Formula & Space group & Case & Theory & Remark & Result & expt. \\
\hline
Ge$_2$SSe & P2$_1$/m & 2D form, 2 monolayers & optB86b-vdW & - & ionization energy 4.93 eV & Ge2SSe (alloy, Pnma): ionisation energy = 5.6 eV (XPS) \\
Pt$_3$PdGeSi$_3$ & Pm & gallium substitutional on silicon (next to 2 Ge, 1 Pd and 5 Pt), Ga doping level: 8.33% & PBEsol & - & lattice constant a 5.628 Å; lattice constant b 3.579 Å; lattice constant c 6.025 Å; mean distance from the doped site to its 8 nearest neighbours 2.671 Å; change in volume per atom 0.280 % & - \\
Hf2ZrGeO8 & P2/m & neutral Ge-on-Hf antisite, 24-atom cell, from the pure elements & MACE-MPA-0 (machine-learned potential) & - & defect formation energy 6.30 eV & - \\
Au$_2$As$_3$ & C2/m & - & PET-OMat-S (machine-learned potential) & - & volume 23.1 Å³/atom & - \\
VMn2AlO6 & R3 & - & r²SCAN & not the ground state & largest spin moment on one atom 3.839 μB & - \\
TaNb$_2$WO$_8$ & P-1 & - & PBEsol & - & mean distance from Ta to its 6 nearest neighbours 2.036 Å & - \\
Sr$_2$ZrTiO$_6$ & I4/m & - & r²SCAN & - & static permittivity 73.5 & - \\
HfTiSi$_4$ (010) & Amm2 & film thickness 3.6 Å & RPBE & doubtful: it includes the strain energy of another functional's geometry & surface energy 1.87 J/m2 & - \\
MoSSe & P3m1 & arsenic substitutional on selenium (site 2 of 4), substitution level 1/12 & PBE+D3(BJ) & - & lattice constant a 3.209 Å; lattice constant c 24.61 Å; mean distance from the doped site to its 3 nearest neighbours 2.533 Å; change in volume per atom -0.597 % & - \\
MgZnO$_2$ & Pmn2$_1$ & silver substitutional on zinc, +1% (001) epitaxial strain ({100} in tetragonal indexing), dopant fraction 1/8 & PBEsol & - & net spin moment of the cell 0.999 μB; largest spin moment on one atom 0.300 μB & - \\
Y$_2$Sc$_2$Si$_3$ (11-20) & P-6m2 & film thickness 4.7 Å & PBEsol & - & ionization energy 3.50 eV & - \\
SnSi5C4Ge2 & P3m1 & - & PBE & - & density of states within about 0.4 eV of the Fermi level 0.152 states/eV per atom & - \\
YNi$_2$Si$_2$ (100) & I4/mmm & film thickness 7.8 Å & PET-OMat-S (machine-learned potential) & - & surface energy 1.66 J/m2 & - \\
Si$_3$CGe$_2$ & P3m1 & - & RPBE & - & density of states within about 0.4 eV of the Fermi level 0.130 states/eV per atom & - \\
SnSi2 & Imm2 & (010) surface, 12.4 Å film, hydrogen-capped & HSE06@PBE & - & computed smallest direct gap 1.176 eV & - \\
Ni$_2$GeSi & P2$_1$/m & - & SevenNet-l3i5 (machine-learned potential) & - & energy of formation -0.41 eV/atom & - \\